Simulation summary

Calculations on neutral Y on the Sc site (site 1 of 2) in yttrium scandium nitride (Y₃Sc₄N₇) in R-3m, No. 166 (42-atom simulation cell) with hybrid DFT (HSE06) yield a calculated largest gap near E_F of 0.893 eV and a calculated gap between the highest occupied and lowest unoccupied levels of 0.893 eV.

Calculations on a Cs-on-Rb substitution in RbI₃ (rubidium triiodide) in Pnma, No. 62 (sublattice concentration 1/8) with DD-r²SCANH yield a calculated largest gap near E_F of 3.443 eV and a calculated gap between the highest occupied and lowest unoccupied levels of 3.443 eV.

Calculations on a neutral S vacancy (site 2 of 3) in TiPtS3Se in Cm (36-atom cell) with r²SCANh+SOC yield a calculated largest gap near E_F of 1.105 eV and a calculated gap between the highest occupied and lowest unoccupied levels of 1.105 eV.

With hybrid DFT (HSE06), we obtain for a Pb-on-In substitution (site 2 of 2) in zinc indium selenide (Zn₃In₂Se₆) in R3, No. 146 (sublattice concentration 1/6) a calculated largest gap near E_F of 0.696 eV, a calculated gap between the highest occupied and lowest unoccupied levels of 0.317 eV, a total magnetization of the cell of 1 Bohr magnetons and a highest spin moment of any atom of 0.137 Bohr magnetons.

Calculations on an As-on-Te substitution (site 3 of 3) in a sheet of ordered Sb₂S₀.₅Te₂.₅ (sublattice concentration 1/10) with HISS yield a calculated largest gap near E_F of 0.617 eV and a calculated gap between the highest occupied and lowest unoccupied levels of 0.000 eV.

With hybrid DFT (HSE06), we obtain for a Pb-on-In substitution (site 1 of 2) in ordered In₀.₇₅Al₀.₂₅As in Amm2, No. 38 (sublattice concentration 1/12) a calculated largest gap near E_F of 0.334 eV and a calculated gap between the highest occupied and lowest unoccupied levels of 0.000 eV.

With hybrid DFT (HSE06), we obtain for a neutral vacant O site (3-fold site) in K₃CaHP₂O₈ in C2/m, No. 12 (30-atom simulation cell) a calculated largest gap near E_F of 4.799 eV and a calculated gap between the highest occupied and lowest unoccupied levels of 4.799 eV.

Calculations on a Cr-on-Ge substitution (6-fold site) in CaGe₂O₅ in Pbam, No. 55 (sublattice concentration 1/8) with hybrid DFT (HSE06) yield a calculated largest gap near E_F of 2.578 eV, a calculated gap between the highest occupied and lowest unoccupied levels of 2.578 eV, a total magnetization of the cell of 2 Bohr magnetons and a highest spin moment of any atom of 1.791 Bohr magnetons.

Calculations on a Sr-on-La substitution in LaScB₂O₆ in R-3, No. 148 (sublattice concentration 1/4) with DFT (r2SCAN) yield a calculated largest gap near E_F of 5.067 eV and a calculated gap between the highest occupied and lowest unoccupied levels of 0.000 eV.

Calculations on P substituting for Se in antifluorite Na2Se in Fm-3m (1 in 8) with DD-r²SCANH (remark: doubtful: the k-mesh, or the interpolation on it, may be too coarse) yield a calculated largest gap near E_F of 1.573 eV and a calculated gap between the highest occupied and lowest unoccupied levels of 1.573 eV.

With hybrid DFT (HSE06), we obtain for Ru substituting for Si in Si2N2O in Cmc21 (6.25% Ru) a calculated largest gap near E_F of 2.869 eV and a calculated gap between the highest occupied and lowest unoccupied levels of 2.869 eV.

Calculations on a Ni-on-Nb substitution in magnesium niobium oxide (Mg₃Nb₆O₁₁) in P-3m1, No. 164 (sublattice concentration 1/12) with DFT (r2SCAN) yield a calculated largest gap near E_F of 0.317 eV and a calculated gap between the highest occupied and lowest unoccupied levels of 0.000 eV.

Calculations on GaAl7As4Sb4 in R3 with DFT (r2SCAN) yield a calculated largest gap near E_F of 0.404 eV and a calculated gap between the highest occupied and lowest unoccupied levels of 0.404 eV.

With hybrid DFT (HSE06), we obtain for an In-on-Al substitution (site 3 of 6) in ordered AlAs₀.₇₅Sb₀.₂₅ in Cm, No. 8 (sublattice concentration 1/24) a calculated largest gap near E_F of 1.709 eV and a calculated gap between the highest occupied and lowest unoccupied levels of 1.709 eV.

With hybrid DFT (HSE06), we obtain for a Si-on-As substitution (next to 1 Al and 3 In) in In₂AlAs₂Sb in Cm, No. 8 (sublattice concentration 1/12) a calculated largest gap near E_F of 0.611 eV and a calculated gap between the highest occupied and lowest unoccupied levels of 0.000 eV.

Calculations on 4H-SnS2 in P63mc with MGGAC yield a calculated largest gap near E_F of 2.138 eV and a calculated gap between the highest occupied and lowest unoccupied levels of 2.138 eV. In experiments on it, the band gap is 2.22 eV (4-layer polytype, optical absorption).

Calculations on a Sn-on-Si substitution in Ge₅Si in P-6m2, No. 187 (sublattice concentration 1/8) with PBE0-1/3 yield a calculated largest gap near E_F of 1.712 eV and a calculated gap between the highest occupied and lowest unoccupied levels of 1.712 eV.

Calculations on sodium gallium sulfide (NaGa₁₁S₁₈) in P1, No. 1 with DFT (r2SCAN) yield a calculated largest gap near E_F of 2.165 eV and a calculated gap between the highest occupied and lowest unoccupied levels of 2.165 eV.

Calculations on Al₄PAsSb₂ in I-4, No. 82 with mBJ yield a calculated largest gap near E_F of 1.811 eV and a calculated gap between the highest occupied and lowest unoccupied levels of 1.811 eV.

Calculations on a Bi-on-Mg substitution in rubidium potassium magnesium chloride (RbKMgCl₄) in I4mm, No. 107 (sublattice concentration 1/5) with hybrid DFT (HSE06) yield a calculated largest gap near E_F of 2.592 eV, a calculated gap between the highest occupied and lowest unoccupied levels of 1.828 eV, a total magnetization of the cell of 1 Bohr magnetons and a highest spin moment of any atom of 0.384 Bohr magnetons.

With hybrid DFT (HSE06), we obtain for a Cu-on-Zn substitution in ilmenite-type zinc metagermanate in R-3, No. 148 (sublattice concentration 1/8) (remark: doubtful) a calculated largest gap near E_F of 3.203 eV.

With hybrid DFT (HSE06), we obtain for a Sb-on-Te substitution (site 3 of 7) in cadmium mercury zinc telluride (CdHg₄Zn₂Te₇) in Imm2, No. 44 (sublattice concentration 1/14) a calculated largest gap near E_F of 0.372 eV and a calculated gap between the highest occupied and lowest unoccupied levels of 0.000 eV.

Calculations on a B-on-Zn substitution (site 2 of 3) in 6H-zinc monosulfide in P6₃mc, No. 186 (sublattice concentration 1/18) with DFT (r2SCAN) yield a calculated largest gap near E_F of 2.375 eV and a calculated gap between the highest occupied and lowest unoccupied levels of 0.000 eV. As measured, undoped ZnS (6H, P63mc) has a band gap of 3.84 eV.

Calculations on In₇P₆Sb in P1, No. 1 with hybrid DFT (HSE06) yield a calculated largest gap near E_F of 0.796 eV and a calculated gap between the highest occupied and lowest unoccupied levels of 0.796 eV.

Calculations on a N-on-As substitution in B₄PAsSb₂ in Pmm2, No. 25 (sublattice concentration 1/8) with r²SCAN+D3(BJ)+SOC yield a calculated largest gap near E_F of 0.237 eV and a calculated gap between the highest occupied and lowest unoccupied levels of 0.237 eV.

Calculations on a neutral vacant Ge site in ordered Ge₀.₂Si₀.₈ in I4₁/a, No. 88 (40-atom simulation cell) with DFT (r2SCAN) yield a calculated largest gap near E_F of 0.351 eV and a calculated gap between the highest occupied and lowest unoccupied levels of 0.000 eV. In experiments on Ge0.2Si0.8 (alloy, amorphous), the optical gap is 1.62 eV (film, hydrogenated (a-Si1-xGex:H), glow discharge).

With DD-RSH-CAM, we obtain for Ga4AlAs5 in I-4m2 a calculated largest gap near E_F of 1.668 eV and a calculated gap between the highest occupied and lowest unoccupied levels of 1.668 eV. Experimentally, Al0.2Ga0.8As (alloy, F-43m) has a band gap of 1.7 eV (film, host layers of quantum well solar cell).

With r²SCAN0, we obtain for a Br-on-Se substitution (site 2 of 2) in calcium manganese selenide (Ca₅MnSe₆) in C2/m, No. 12 (sublattice concentration 1/18) (remark: doubtful: the k-mesh, or the interpolation on it, may be too coarse) a calculated largest gap near E_F of 3.190 eV.

With HSE12, we obtain for a Te-on-Se substitution in hafnium tin selenide (HfSn₂Se₆) in R-3, No. 148 (sublattice concentration 1/24) a calculated largest gap near E_F of 1.121 eV and a calculated gap between the highest occupied and lowest unoccupied levels of 1.121 eV.

Calculations on a neutral vacant O site (next to 1 Cu, 2 Ga and 1 Sn) in copper tin gallium oxide (CuSn₂GaO₄) in C2/m, No. 12 (32-atom simulation cell) with DD-PBE0 yield a calculated largest gap near E_F of 1.286 eV and a calculated gap between the highest occupied and lowest unoccupied levels of 1.286 eV.

With DFT-PBEsol, we obtain for an As-on-Si substitution in zircon (ZrSiO₄) (sublattice concentration 1/6) a calculated largest gap near E_F of 2.756 eV and a calculated gap between the highest occupied and lowest unoccupied levels of 0.000 eV. In experiments on undoped ZrSiO4 (body-centred tetragonal, I41/amd), the band gap is 6.5 eV (approximate experimental value).

With hybrid DFT (HSE06), we obtain for a Bi-on-Sn substitution in Sr₂SnO₄ (distrontium stannate) in P4₂/ncm, No. 138 (sublattice concentration 1/4) a calculated largest gap near E_F of 1.742 eV and a calculated gap between the highest occupied and lowest unoccupied levels of 0.000 eV. In experiments on undoped Sr2SnO4 (Cmce), the optical gap is 4.6 eV (roughly, at an unstated temperature, by optical absorption).